Compound, Space group, Case, Theory, Remark, Result, lab value
(100) La2Pt2In surface, #127, 11.8 Å film, MS0, doubtful, DOS within ~0.2 eV of E_F 0.620 states/eV per atom, -
(110) LiTiFePt surface, #216, 4.2 Å film, DFT (LDA), doubtful, DOS within ~0.2 eV of E_F 1.097 states/eV per atom; spin polarization around the Fermi energy -58.39 %; maximum atom-resolved spin moment 1.984 μB, -
(110) W2IrRh surface, #123, 5.8 Å film, DFT (r2SCAN), -, DOS within ~0.2 eV of E_F 0.815 states/eV per atom, -
(100) GdMn2Si2 surface, #139, 3.9 Å film, DFT (r2SCAN), -, DOS within ~0.2 eV of E_F 0.685 states/eV per atom; spin polarization around the Fermi energy 34.89 %; maximum atom-resolved spin moment 7.209 μB, -
(100) TaW4 surface, #87, 17.8 Å film, r2SCAN+SOC, -, DOS within ~0.2 eV of E_F 0.542 states/eV per atom, -
SrZnSn2, #11, -, DFT-PBEsol, -, DOS within ~0.2 eV of E_F 0.245 states/eV per atom, -
(100) TaCo2Al5 surface, #139, 3.9 Å film, hybrid DFT (HSE06), -, DOS within ~0.2 eV of E_F 0.330 states/eV per atom; spin polarization around the Fermi energy -32.48 %; maximum atom-resolved spin moment 1.772 μB, -
AuAg2, #71, -, WC, -, DOS within ~0.2 eV of E_F 0.265 states/eV per atom; ⟨v_F⟩ 11.76 10⁵ m/s, -
Fe3Pt, #166, -, hybrid DFT (HSE06), -, DOS within ~0.2 eV of E_F 0.386 states/eV per atom; spin polarization around the Fermi energy -38.79 %; maximum atom-resolved spin moment 3.209 μB, Fe3Pt (Pm-3m): ordered moment 2.7 μB (for Fe)
(11-20) Sc2SiSe surface, #166, 7.6 Å film, BEEF-vdW, -, DOS within ~0.2 eV of E_F 0.384 states/eV per atom, -
(100) Ca3Pt2Au surface, #65, 9.8 Å film, DFT-PBEsol, -, DOS within ~0.2 eV of E_F 0.315 states/eV per atom, -
ZrNb3C2N2, P4/mmm, -, DFT (r2SCAN), -, DOS within ~0.2 eV of E_F 0.396 states/eV per atom, -